Calculated properties

tetragonal Ag4Mg2Eu (I4/mmm, No. 139) by HSE → computed band gap 0.00 eV
Y3InS6 (Cmc21) by HSE → computed band gap 3.11 eV
Sc3Ga2Al3P8 (Cmm2) by PBEsol0 → computed lowest direct bandgap 2.318 eV
orthorhombic SnIr (Cmcm, No. 63) by RPA@r²SCAN → formation enthalpy -0.29 eV/atom
trigonal Mo4Hf5 (P-3m1, No. 164) by TM → computed band gap 0.00 eV
triclinic ordered ZnAs0.75P1.25 (P1, No. 1) by revM06 → computed band gap 3.32 eV
orthorhombic Co5W (Cmmm, No. 65) by TM → V/N 11.1 Å3/atom
hexagonal tantalum disilicide, uniaxial strain ∥ [11-20]: +1% by AM05 → V/N 14.3 Å3/atom; vs expt.: unstrained TaSi2 (P6422): volume 14.47 Å³/atom (diffraction)
rhombohedral Al2Ga4PSb5 (R3, No. 146), biaxially strained by -3% in the (10-10) plane by r²SCAN → V/N 26.4 Å3/atom
MgAgAs-type PtTiGe by PBEsol+DMFT → largest local d moment surviving at long times in the paramagnet 0.000 Bohr magnetons, largest equal-time local magnetic moment of any d shell 1.572 Bohr magnetons
UNi4Sn (F-43m) by MACE-MPA-0 (machine-learned potential) (remark: without LO-TO splitting) → highest-frequency Γ mode without LO–TO splitting 291 cm-1
C12H12N2Se2 (P-1), at 3 GPa by LDA → V/N 8.6 Å3/atom
orthorhombic copper molybdate (CuMoO4) (Cmcm, No. 63), uniaxial [100] strain of +2.4%, laterally clamped by HSE → magnetic moment per atom 0.17 Bohr magnetons per atom
monoclinic BaCF (C2/m, No. 12) by HSE → computed lowest direct bandgap 4.814 eV
stannite ZnCu2SiTe4, biaxially strained by -1.5% in the (110) plane by GGA-PBEsol → strain energy 4.103 meV per atom, ⟨σ∥⟩ (tension positive) -1.644 GPa
cubic PbCo2Nb (Fm-3m, No. 225) by r²SCAN (remark: doubtful: two programs disagree under PBEsol) → imaginary part of the refractive index at 193 nm 2.364
lead iodide (PbI2), freestanding sheet, in-plane εxx = εyy = +1% by GGA-PBEsol → directional harmonic mean hole mass ⟨1/mh*⟩⁻¹ 1.201 m₀, strain energy 0.659 meV per atom, avg. in-plane σ2D (tension > 0) 0.181 N/m
orthorhombic CoMo (Pmma, No. 51) by r²SCAN → V/N 12.6 Å3/atom
trigonal Sn2SrTe3 (P-3m1, No. 164) by GGA-PBEsol → wavenumber of the lowest-lying optical phonon at the Brillouin zone centre (negative if imaginary) 49.88 cm-1
bilayer Ruddlesden–Popper Co2La3O7 by r²SCAN+rVV10 (remark: doubtful) → magnetic moment per atom 0.08 Bohr magnetons per atom
monoclinic InAl2Cu4BS8 (C2, No. 5), biaxially strained by +1% in the (001) plane by GGA-PBEsol → computed band gap 1.27 eV
hexagonal Nb3Se4 (P63/m, No. 176) by vdW-DF-cx → density of states within about 0.4 eV of the Fermi energy 0.438 states/eV per atom
orthorhombic Ru5PdGe3 (Amm2, No. 38) by GGA-PBEsol → formation enthalpy -0.02 eV/atom
monoclinic C3H6Se (P21/c, No. 14) by HSE06+D3(BJ) (remark: doubtful: it includes the strain energy of another functional's geometry) → formation enthalpy -0.09 eV/atom
Ti2MoSeTe5 (Cm) by r²SCAN+rVV10 → V/N 26.0 Å3/atom
LiSr2AuO4 (P4/mmm), +2% biaxial strain in the (001) plane by HSE → lattice strain Δd/d0 of the (001) planes -0.668 %
orthorhombic IrTi2WO8 (Cmm2, No. 35) by r²SCAN → V/N 10.8 Å3/atom
hexagonal Co7Fe2 (P-62m, No. 189) by GGA-PBEsol → computed band gap 0.00 eV
hexagonal RhBa3C3N3 (P63/m, No. 176) by LDA → computed band gap 0.61 eV
matlockite-type gadolinium oxychloride, uniaxial strain ∥ [001]: +1.5% by HSE → magnetic moment per atom 2.33 Bohr magnetons per atom
tetragonal dichromium nitride (Cr2N) (I41/amd, No. 141) by GGA-PBEsol → computed band gap 0.00 eV; vs expt.: Cr2N (P-31m): band gap 0 eV (metallic, no gap)
monoclinic Sn5Se2I6 (C2/m, No. 12), with the lattice vectors of Pb5Se2I6 by r²SCAN+rVV10 → computed band gap 1.47 eV